Computed values

- CdHgTe2 (R3m): PET-MAD-S 1.6+D3(BJ) (machine-learned potential) V/N 35 Å³/atom
- Co₃Se₄ (C2/m, #12): DFT-PBEsol V/N 15 Å³/atom [experimental value: volume 16.40 Å³/atom (diffraction)]
- ZnLa₂P₂Te (P6̄m2, #187): DFT-PBE V/N 34 Å³/atom
- cubic perovskite RbSnI₃: DFT (r2SCAN) V/N 48 Å³/atom [experimental value: RbSnI3 (Pnma): volume 41.84 Å³/atom (diffraction)]
- RbAgHfTe3 (P21/m): DFT-PBE V/N 34 Å³/atom [experimental value: volume 31.51 Å³/atom (diffraction)]
- MgPbO2 (P4/nmm): DFT-PBEsol V/N 18 Å³/atom
- SiC (R3m): non-SCC DFTB (tight binding) V/N 11 Å³/atom [experimental value: SiC (P3m1): volume 10.34 Å³/atom (diffraction)]
- ordered Sn₀.₂₅Ge₀.₂₅Si₀.₅O₂ (Pm, #6): rigid-ion Morse (force field) V/N 9 Å³/atom
- ordered Mg₀.₂₅Cd₀.₅Zn₀.₂₅Te₀.₂₅S₀.₇₅ (P1, #1): DFT-PBEsol V/N 25 Å³/atom
- BaSnGe₂ (Cmcm, #63): revPBE+D3(BJ) V/N 27 Å³/atom
- CsHSO₄ (P2₁/c, #14): SevenNet-0 (machine-learned potential) V/N 18 Å³/atom [experimental value: volume 16.35 Å³/atom (diffraction)]
- CaZn₂Sb₂ (P3̄m1, #164): SevenNet-l3i5 (machine-learned potential) V/N 26 Å³/atom [experimental value: volume 25.50 Å³/atom (diffraction)]
- face-centered cubic Ir: DFT (LDA) V/N 14 Å³/atom [experimental value: volume 14.15 Å³/atom (diffraction)]
- bcc W: DFT-PBEsol V/N 16 Å³/atom [experimental value: volume 15.85 Å³/atom (298 K, diffraction)]
- GaInO₃ (Cm, #8): AM05 (remark: doubtful: this method may have relaxed the cell to another structure than the given one) V/N 12 Å³/atom [experimental value: GaInO3 (P63/mmc): volume 11.42 Å³/atom (diffraction)]
- ordered SnS₁.₂₅Se₀.₅Te₀.₂₅ (Cm, #8): DFT-PBE V/N 27 Å³/atom
- ordered SnS₀.₅Se₁.₅ (Cm, #8): PBE+D3(BJ) V/N 25 Å³/atom
- MoW₂Sn₆ (C222, #21): DFT (r2SCAN) V/N 19 Å³/atom
- WGe2 (I4/mmm): DFT-PBEsol V/N 15 Å³/atom
- Sb₂Se₃ (Pnma, #62): r2SCAN+D4 V/N 28 Å³/atom [experimental value: volume 26.92 Å³/atom (diffraction)]
- GaAl₂N₂As (I4̄m2, #119): DFT (LDA) V/N 14 Å³/atom
- SnSi₂ (I4/mmm, #139): DFT-PBEsol V/N 19 Å³/atom
- Ru2GeSi (P21): DFT (r2SCAN) V/N 14 Å³/atom
- B2 CoGa: DFT-PBE V/N 12 Å³/atom [experimental value: volume 11.92 Å³/atom (diffraction)]